Calculated properties

Task: estimate the r2SCAN result for orthorhombic Li4BaZn (space group Cmmm).
Answer: formation energy from the elements 0.0 eV atom⁻¹

Q: What does r2SCAN give for Rb2Sr2GeNb2O10 (space group P4/mmm)?
A: The formation energy from the elements is -2.7 eV atom⁻¹.

Task: estimate the r2SCAN result for Tl4RhNb3O14 (space group R-3m).
Answer: formation energy from the elements -1.8 eV atom⁻¹

Task: estimate the r2SCAN result for Ti2V3C4 (space group C2/m).
Answer: formation energy from the elements -0.7 eV atom⁻¹

Q: What does r²SCAN+rVV10 give for Li2MgZnP2 (space group I-42d)?
A: The formation energy from the elements is -0.8 eV atom⁻¹.

Q: What does r²SCAN+rVV10 give for monoclinic Ra6AgS5 (space group P21/m)?
A: The formation energy from the elements is -1.9 eV atom⁻¹.

When In4Te3 (Pnnm) is measured, the formation enthalpy is -235.5 kJ/mol (powder, 298.15 K, bomb calorimetry of the reaction with Te to InTe).
Task: estimate the r²SCAN+rVV10 result for orthorhombic tetraindium tritelluride (space group Pnnm).
Answer: formation energy from the elements -0.4 eV atom⁻¹

Q: What does r2SCAN give for Ca3YO3N (space group I-42m)?
A: The formation energy from the elements is -2.8 eV atom⁻¹.

When Zn2SiO4 (R-3) is measured, the formation enthalpy is -1643 kJ/mol, or -2.433 eV/atom (298 K, Kubaschewski's thermochemical tables).
Task: estimate the r²SCAN+rVV10 result for zinc silicate phase II.
Answer: formation energy from the elements -2.3 eV atom⁻¹

Task: estimate the r2SCAN result for orthorhombic W2ReSi6 (space group Fmmm).
Answer: formation energy from the elements -0.3 eV atom⁻¹

Q: What does HSE06 give for trigonal YCu2ScTe2Se2 (space group P3m1)?
A: The formation energy from the elements is -1.2 eV atom⁻¹.

Q: What does r²SCAN+rVV10 give for triclinic Cu6Ga6Te5Se7 (space group P1)?
A: The formation energy from the elements is -0.4 eV atom⁻¹.

Q: What does HSEsol give for triclinic MgHg2Cd8TcS12 (space group P1)?
A: The formation energy from the elements is -0.6 eV atom⁻¹.

Q: What does r²SCAN+U give for trigonal Ni23OsO24 (space group P-3m1)?
A: The formation energy from the elements is -1.1 eV atom⁻¹.

Q: What does r²SCAN+rVV10 give for rhombohedral Sn4TeSe7 (space group R3m)?
A: The formation energy from the elements is -0.4 eV atom⁻¹.

Task: estimate the HSE06 result for monoclinic Sr15Ti16SnO48 (space group Cm).
Answer: formation energy from the elements -3.2 eV atom⁻¹

Q: What does r²SCAN+rVV10 give for Y2C3I (space group C2/m) (no spin)?
A: The formation energy from the elements is -0.5 eV atom⁻¹.

Task: estimate the r2SCAN result for scheelite-type yttrium orthovanadate (space group I41/a).
Answer: formation energy from the elements -3.3 eV atom⁻¹

Task: estimate the r2SCAN result for hexagonal CoNi3 (space group P63/mmc).
Answer: formation energy from the elements 0.0 eV atom⁻¹

Q: What does HSE06 give for trigonal MgAs2O6 (space group P-31m)?
A: The formation energy from the elements is -1.7 eV atom⁻¹.

Q: What does r2SCAN give for hexagonal Os5B6 (space group P63/mmc)?
A: The formation energy from the elements is -0.3 eV atom⁻¹.

Q: What does r2SCAN give for tetragonal Li2Be2O3 (space group P43212)?
A: The formation energy from the elements is -2.5 eV atom⁻¹.

Q: What does r2SCAN give for Fe4GaB4 (space group Immm)?
A: The formation energy from the elements is -0.2 eV atom⁻¹.

Q: What does r²SCAN+rVV10 give for rhombohedral Zr3Pb2C2 (space group R-3m)?
A: The formation energy from the elements is -0.7 eV atom⁻¹.